| Formula | Space group | lab value | Theory | Remark | Result |
|---|---|---|---|---|---|
| tephroite (Mn₂SiO₄) | - | formation enthalpy -1734 kJ/mol (tephroite, 298 K) | HSE06 | - | E_form -2.40 eV per atom |
| hcp Tb | - | saturation moment per atom 9.34 μB (low-temperature saturation magnetization) | HSE06+D3 | 4f moments left out | magnetic moment 0.65 μB/atom |
| TiB | Pnma | volume 10.67 Å³/atom (diffraction) | PET-OMATPES (a learned potential that was trained on r2SCAN), at its own relaxed structure and not DFT's | - | V/N 10.6 A^3/atom |
| Ni3TeO6 | R3 | band gap 2.6 eV (single crystal, optical transmittance) | r2SCAN0 | - | calculated minimum direct energy gap 5.08 eV |
| ScOs₂ | #194 | - | r2SCAN0 | - | V/N 16.4 A^3/atom |
| CrC₆O₆ | #62 | a = 11.769, b = 11.092, c = 6.332 Å (diffraction, on the paper's own axes) | revTPSS | it relaxed far from the starting structure | cell length a 13.503 angstrom; unit-cell parameter b 12.315 angstrom; c-axis lattice parameter 7.212 angstrom |
| Na₃Li(SO₄)₂·6H₂O | #161 | - | r2SCAN0 | - | bulk elastic modulus 34 GPa |
| CdCl2-type NiI₂ | #166 | - | r2SCAN+U+rVV10 | in its own antiferromagnetic order | magnetic moment 0.00 μB/atom |
| zincblende AlAs | - | highest zone-centre phonon 363 cm⁻¹ (zinc blende, Raman) | B3LYP | without LO-TO splitting | highest phonon wavenumber at q = 0 (without LO–TO splitting) 351 cm-1 |
| marcasite-type OsP2 | Pnnm | a = 5.084, b = 5.874, c = 2.904 Å (single crystal, 120 K, single-crystal X-ray diffraction, on the paper's own axes) | PBE | - | cell length a 5.128 angstrom |
| ThO2 | Fm-3m | shear modulus 100.6 GPa (ceramic, pore-free), Young's modulus 235 GPa (ceramic), Poisson's ratio 0.28 (fluorite, 298 K), C11 367 GPa (fluorite, single crystal, 300 K, ultrasonic pulse-echo), C12 106 GPa (fluorite, single crystal, 300 K, ultrasonic pulse-echo) | r2SCAN0 | - | polycrystalline shear modulus G 101 GPa; isotropic Young's modulus 261 GPa; isotropic Poisson ratio ν 0.293; elastic stiffness c11 394 GPa; elastic stiffness c12 119 GPa; elastic stiffness c13 119 GPa |
| Rh₂VSn | #139 | - | revPBE+D3 | - | m_spin(V) 1.06 μB |